DFT results

triclinic Pb4La2O7 in #2
functional: r2SCAN+rVV10
elastic constant (C24): 1.1 GPa
elastic constant (C25): -1.6 GPa
elastic constant (C26): -2.2 GPa
elastic constant (C34): -0.4 GPa
elastic constant (C35): -0.8 GPa
elastic constant (C36): -3.7 GPa

cubic RbUO3 in #221
functional: DFT-HSE06
sizes of the largest moments within atomic spheres (U): 0.91 μB
experiment: ordered moment = 0.2 μB (for U, roughly, at a low temperature, by neutron diffraction, on a powder)

VW4Ir5 in P4/mmm
functional: DFT-r2SCAN
elastic constant (C11): 707 GPa
elastic constant (C12): 99.2 GPa
elastic constant (C13): 223 GPa
elastic constant (C33): 586 GPa
elastic constant (C44): 225 GPa
elastic constant (C66): 102 GPa

ZnCrP2O7 in P-1
functional: r2SCAN+U
volume: 11.7 Å³/atom

Mg2NiZn2 in C2/c
functional: DFT-r2SCAN
colour CIELAB (L*): 85
colour CIELAB (a*): 0.00
colour CIELAB (b*): -2
colour CIELAB (C*): 2

monoclinic ScHfCoSi2 in #12
functional: DFT-r2SCAN
field gradient Vzz (Sc): -0.86 ×10²¹ V/m²
field gradient's asymmetry (Sc): 0.85
quadrupole coupling size (Sc): 4.59 MHz
highest NQR line (Sc): 0.907 MHz
field gradient Vzz (Hf): 12.9 ×10²¹ V/m²
field gradient's asymmetry (Hf): 0.69

monoclinic Mn5(TeO3)4Cl2 in #14
functional: r2SCAN+U+rVV10
mean Bader charge (Mn): 1.57 e
mean Bader charge (Te): 2.33 e
mean Bader charge (Cl): -0.75 e
mean Bader charge (O): -1.30 e

orthorhombic RbSr(BH4)3 in #33
functional: r2SCAN shifted to the HSE06 gap
onset of direct absorption at 1 per μm: 7.31 eV
theoretical onset above band gap: 0.16 eV
onset of direct absorption at 10 per μm: 7.55 eV
direct absorption at 589 nm: 0.00 per μm
efficiency of an ideal solar cell 0.5 μm thick by direct absorption: 0.0 %

orthorhombic Sc4Bi3Se in #65
functional: r2SCAN+rVV10
unscreened plasma energy of free electrons: 3.27 eV
least unscreened plasma energy over polarisations: 3.16 eV
lowest plasmon: 15.83 eV
sunlight absorbed by an opaque piece: 57 %
daylight through a 10 nm film: 32 %
width of hyperbolic range: 0.00 eV

monoclinic SrMn(AsO4)2 in #12
functional: DFT-HSE06
theoretical least direct gap: 3.52 eV

hexagonal La3Pt2In3 in #189
functional: DFT-r2SCAN
states at the Fermi level per eV per atom of its element (La 5d): 0.73
states at the Fermi level per eV per atom of its element (La 4f): 0.11
states at the Fermi level per eV per atom of its element (Pt 5d): 0.15
states at the Fermi level per eV per atom of its element (In 5s): 0.040
states at the Fermi level per eV per atom of its element (In 5p): 0.61

orthorhombic Sr3Mg3Ag8 in #71
functional: DFT-r2SCAN
permittivity at 633 nm (ε1): -16
permittivity at 633 nm (ε2): 9.4